Simulation summary

* ordered W0.25Mo0.75Se2 (P-6m2): PBE+D3(BJ) computed widest gap near the Fermi level 0.743 eV, computed gap between filled and empty levels 0.743 eV
* Sn2GeSiO8 (Cmm2): PBE0@PBE computed widest gap near the Fermi level 4.059 eV, computed gap between filled and empty levels 4.059 eV
* GeBi4Te7 (P-3m1): HSE06@PBE computed widest gap near the Fermi level 0.679 eV, computed gap between filled and empty levels 0.679 eV [experimental value: band gap = 0.22 eV (0 K, intrinsic conductivity against temperature)]
* stishovite (SiO2) (P42/mnm): PBEsol+D3(BJ) computed widest gap near the Fermi level 5.436 eV, computed gap between filled and empty levels 5.436 eV [experimental value: optical gap = 8.75 eV (single crystal, 290 K, optical absorption threshold)]
* wurtzite BeO (P6_3mc), O(i)^{0} defect, 36-atom supercell at +2.4% (0001) epitaxial strain: DFT-r2SCAN computed widest gap near the Fermi level 6.432 eV, computed gap between filled and empty levels 6.432 eV [experimental value: undoped BeO (P63mc): band gap = 10.5 eV (300 K, average over anisotropy)]
* t-HfO2, V(Hf)^{0} defect, 24-atom supercell: HSE06@PBE computed widest gap near the Fermi level 3.535 eV, computed gap between filled and empty levels 1.533 eV, net spin moment of the cell 4 μB, largest spin moment on one atom 0.413 μB [experimental value: undoped HfO2 (amorphous): band gap = 5.7 eV (electron energy loss spectroscopy)]
* ordered In0.25Ga0.75Se (P3m1), Si(In) defect, 1 of 4 replaced: r²SCAN+D3(BJ) computed widest gap near the Fermi level 1.093 eV, computed gap between filled and empty levels 0.000 eV
* CaF2 (Pnma), O(i)^{0} defect, 24-atom supercell: HSE06@PBE computed widest gap near the Fermi level 6.761 eV, computed gap between filled and empty levels 6.761 eV [experimental value: undoped CaF2 (Fm-3m): band gap = 12.5 eV]